When α-NaFeO2-type SrHfN2 is calculated with r²SCAN, the density is 8.56 g/cm3 and the cohesive energy is 6.03 eV atom⁻¹. When KNaLa4Ge2Te3 [#156] is calculated with r²SCAN, the net spin moment is 0.00 μ_B/atom. We ran r²SCAN on KSr3SbO6 [#15] and found that its net spin moment is 0.00 μ_B/atom. We ran HSE on GaAl3O6 [#2] and found that its calculated band gap is 5.78 eV. Experiment gives GaAl3O6 (alloy, R-3c) a band gap of 7.88 eV (film, XPS energy-loss onset). When CaMg2As2 [#164] is calculated with a search for surface states (r2SCAN), the calculated energy range of the band gap covered by surface states is 0.00 eV, the calculated extent of occupied surface states into the band gap is 0.00 eV and the calculated band gap narrowing due to unoccupied surface states is 0.00 eV. When the (110) surface of Al15Ti8IrO40 [#1] is calculated with r²SCAN, the surface formation energy is 1.30 J/m^2. When Ac2AgS [Cmcm] (face: (0 1 0)) is calculated with r2SCAN+rVV10, the surface energy γ of the (010) face with its energetically favored termination is 0.78 J/m^2. When the (100) surface of Cd2TeO5 [#63] is calculated with r²SCAN, the surface formation energy is 0.76 J/m^2.